Computed values

The (001) surface of rutile-type silica (d_slab = 9.4 Å) was studied in rigid-ion Morse (force field), where its surface energy γ equals 2.50 J/m2. As measured, SiO2 (phase not stated) has a mean surface energy of 0.287 J/m² (surface free energy in vacuo).
Within PBE, the (100) surface of Hg4ZnTe5 in Imm2 (9.0 Å film) is found to have a CBM depth below vacuum of 3.97 eV.
Within PBEsol, the (110) surface of Ti₂GaAl in Pmmm (d_slab = 6.9 Å) is found to have a DOS within ~0.2 eV of EF of 1.167 states/eV per atom.
The (100) surface of rutile SnO2 in P42/mnm (7.3 Å film) was studied in PBE, where its theoretical minimum direct energy gap equals 1.618 eV. As measured, bulk SnO2 (P42/mnm) has a band gap of 3.6 eV (bulk).
Within HSE06@PBE, a neutral Al vacancy defect in lithium aluminum disulfide in R3m (28-atom supercell) is found to have a theoretical occupied-unoccupied gap of 1.481 eV, a total spin moment ms of the cell of 1 μ_B and a largest local spin magnetic moment μ_spin of 0.256 μ_B.
Within LAK, NbWAl₆ in P4/mmm is found to have an E_f of -0.32 eV/atom.
HfZrSi2 in P21/c was studied in PBEsol, where its theoretical VBM–CBM gap equals 0.00 eV.
Within PBE0@PBE, β-indium monoselenide is found to have a theoretical max. energy gap near EF of 1.735 eV and a theoretical occupied-unoccupied gap of 1.735 eV. In the lab, it shows a band gap of 1.34 eV (12 K, photoluminescence).
Within PBE, ScAlN₂ in Pmn2₁ is found to have a ρ_calc of 3.394 g/cm^3, an average nearest-neighbor distance of 1.952 Å, an a of 3.340 Å, a b lattice parameter of 5.992 Å, a unit-cell parameter c of 4.887 Å and a Sc–neighbour distance averaged over the 4 closest atoms of 2.114 Å.
The (0001) surface of rhombohedral bismuth in R3̄m (d_slab = 3.9 Å) was studied in MACE-MPA-0 (machine-learned potential), where its surface energy γ equals 0.17 J/m2. Experimentally, Bi (phase not stated) has a mean surface energy of 0.5 J/m² (513 K).
α-cesium antimony chloride in P321 was studied in LDA, where its theoretical max. energy gap near EF equals 2.313 eV and its theoretical occupied-unoccupied gap equals 2.313 eV. Experiment gives it an optical gap of 2.86 eV (single crystal, 295 K, UV-vis absorption edge).
Within PBEsol, substitutional Zn on the Al site (site 1 of 3) in GaAl₃O₆ in R3 (1 out of 12) is found to have an a of 4.855 Å, a unit-cell parameter c of 13.17 Å, an average distance from the impurity site to the 6 nearest atoms of 2.037 Å and a ΔV/V (per-atom volumes) of 1.329 %.
Within PBEsol, AlVC₂ in P6₃mc is found to have a directional harmonic mean hole mass ⟨1/mh*⟩⁻¹ of 1.224 mₑ, a Hill shear modulus of 60.45 GPa, a Hill-averaged Young's modulus of 161.6 GPa, a stiffness matrix element C11 of 290.6 GPa and a stiffness matrix element C12 of 173.6 GPa.
The (111) surface of fluorite-type cobalt disilicide in Fm3̄m (d_slab = 15.5 Å) was studied in rVV10 (remark: doubtful: it includes the strain energy of another functional's geometry), where its surface energy γ equals 1.53 J/m2.
Within PBE, a (001) film of Au₄Ag (parent-cubic {110} orientation, with a thickness of about 7 Å) is found to have a DOS within ~0.2 eV of EF of 0.274 states/eV per atom.
MgHgI4 in P21/m was studied in LDA, where its theoretical minimum direct energy gap equals 1.430 eV.